First-principles data

Within rSCAN, elpasolite cesium sodium scandium chloride (remark: doubtful) is found to have a hole mass (harmonic mean over directions) of 1.724 m_e.
Within r2SCAN, CeN (Fm-3m) (-0.5% biaxial strain in the (111) plane) is found to have a lattice constant a of 5.026 Å, a density of 8.063 g/cm³, a mean distance to the nearest neighbour of 2.513 Å, a shortest distance from N to its first shell of neighbours of 2.513 Å, a longest distance from N to its first shell of neighbours of 2.513 Å and a strain normal to the (111) plane of 0.423 %. In the lab, unstrained CeN (Fm-3m) shows a density of 7.89 g/cm³. In the lab, unstrained CeN (NaCl type, Fm-3m) shows a = 5.01 Å (structure type probable).
Within r2SCAN, InGa$_{6}$As$_{5}$Bi$_{2}$ (Imm2, orthorhombic) ((001) biaxial strain, ε = +1.5%) is found to have a volume of 26.4 Å³/atom.
Within r2SCAN+rVV10, TaTi$_{2}$SiC$_{4}$ (P3m1, trigonal) ((10$\bar{1}$0) biaxial strain, ε = -3%) is found to have a density of states within about 0.2 eV of the Fermi level of 0.246 states/eV per atom, an energy relative to the unstrained cell of 23.98 meV/atom and a mean in-plane stress, positive in tension of -10.23 GPa.
Within PBEsol, Ba2LuRuO6 (Fm-3m) (started as R-3) (remark: not the ground state) is found to have a formation energy of -2.59 eV/atom.
Within SevenNet-0 (machine-learned potential), Hf$_{2}$GeSiO$_{8}$ (I$\bar{4}$, tetragonal) ((001) biaxial strain, ε = +1%) is found to have an energy relative to the unstrained cell of 2.844 meV/atom and a mean in-plane stress, positive in tension of 4.420 GPa.
BC8 carbon was studied in GFN1-xTB (tight binding), where its calculated smallest direct gap equals 2.820 eV. As measured, C (diamond, Fd-3m) has a smallest direct gap of 7.4 eV (298 K).
Within BEEF-vdW, α-cristobalite germanium(IV) oxide (remark: without LO-TO splitting) is found to have a highest zone-center phonon frequency of 873 cm-1. In experiments on GeO2 (rutile, P42/mnm), the highest zone-centre phonon is 870 cm⁻¹ (B2g Raman).
PbSi$_{3}$C$_{2}$Ge$_{2}$ (P$\bar{4}$m2, tetragonal) was studied in GFN1-xTB (tight binding), where its volume equals 17.2 Å³/atom.
C$_{16}$H$_{8}$N$_{2}$ (P$\bar{1}$, triclinic) (pressurized to 1.5 GPa) was studied in HSE06+D3, where its longest distance from N to its first shell of neighbours equals 1.156 Å and its change in volume equals -9.736 %.
Within r2SCAN, Ag$_{4}$SiGeS$_{6}$ (P1, triclinic) (ε_[100] = -1%, uniaxial) is found to have a calculated smallest direct gap of 1.319 eV.
Pb$_{2}$TeS (P4/mmm, tetragonal) was studied in PBEsol (remark: without LO-TO splitting), where its highest zone-center phonon frequency equals 95 cm-1.
C8H8ClNO6 (P-1) was studied in HSE06+D3, where its volume equals 10.1 Å³/atom. Measurements on C8H8ClNO6 (P-1) find a volume of 10.37 Å³/atom (223 K, diffraction).
CoPt$_{3}$Mn$_{4}$ (C2/m, monoclinic) was studied in r2SCAN (remark: not the ground state), where its volume equals 14.6 Å³/atom.
TiSb (titanium monoantimonide) (P2$_{1}$3, cubic) was studied in PBEsol+DMFT, where its largest lasting moment of a d shell in the paramagnet equals 0.132 μB, its largest instantaneous moment of a d shell equals 1.673 μB and its mass enhancement of the quasiparticles equals 1.190.
A 2D slab of ReSeTe was studied in rev-vdW-DF2, where its work function equals 4.53 eV.